{"compound": "TaI2Cl2", "space_group": "Immm", "method": "r2SCAN+rVV10", "B0 [GPa]": 19}
{"compound": "Ti₃CH₂", "space_group": "R3m", "method": "r2SCAN", "crystal density [g cm⁻³]": 4.34, "E_hull (compound itself excluded from the hull) [meV atom⁻¹]": 59, "E_coh per atom [eV/atom]": 5.03, "density of states at the Fermi level [per eV per atom]": 0.44}
{"compound": "BiGdO₃", "space_group": "Ama2", "method": "r2SCAN", "remark": "the magnetic order is undecided", "net magnetic moment μ [μB/atom]": 0.00}
{"compound": "AlGeO₅Y", "space_group": "Pbam", "method": "r2SCAN", "E_f [eV/atom]": -3.02}
{"compound": "Te₄Zr₃", "space_group": "P-3m1", "method": "r2SCAN+rVV10", "net magnetic moment μ [μB/atom]": 0.00}
{"compound": "Al₂BeO₆Si", "space_group": "Cmcm", "method": "TASK", "TASK-calculated energy separation between the lowest direct gap and the fundamental gap [eV]": 0.11}
{"compound": "benitoite-type BaO₉Si₄(10-11) slab", "method": "r2SCAN", "remark": "perhaps lowered by a distortion", "surface energy σ [J m⁻²]": 1.56}
{"compound": "skippenite (Bi₂Se₂Te)", "space_group": "R-3m", "method": "HSE06", "calculated Eg (direct) [eV]": 1.19, "calculated E_gap with SO coupling [eV]": 0.18, "observed": "Bi2Se2Te (alloy, R-3m): band gap = 0.25 eV (ARPES at 10-80 K)"}
{"compound": "AuSr", "space_group": "Cmcm", "method": "r2SCAN+rVV10", "average volume per atom [Å3/atom]": 28.8, "observed": "AuSr (P21/m): volume = 29.10 Å³/atom (diffraction)"}
{"compound": "magnesium tellurite", "space_group": "R-3", "method": "r2SCAN+rVV10", "net magnetic moment μ [μB/atom]": 0.00}
{"compound": "Al₆Ni₉Si₁₀", "space_group": "Imm2", "method": "PBEsol", "B0 [GPa]": 162}
{"compound": "NTaW(001) slab", "space_group": "P4/nmm", "method": "RPBE", "CO adsorption energy (RPBE) [eV]": -0.75}
{"compound": "GeNb₂Te₄(001) slab", "space_group": "P2₁/c", "method": "r2SCAN+rVV10", "VBM depth below vacuum [eV]": 4.60}
{"compound": "B₄Mn₄Pt", "space_group": "Immm", "method": "r2SCAN", "E_f [eV/atom]": -0.46}
{"compound": "Ni₄Sr₃", "space_group": "R-3m", "method": "r2SCAN+rVV10", "crystal density [g cm⁻³]": 4.87, "E_hull (compound itself excluded from the hull) [meV atom⁻¹]": 50, "E_coh per atom [eV/atom]": 3.61, "density of states at the Fermi level [per eV per atom]": 0.55}
{"compound": "CaMn₂Na₂O₁₂SiV₂", "space_group": "I4₁/acd", "method": "HSE06", "calculated band gap [eV]": 2.71}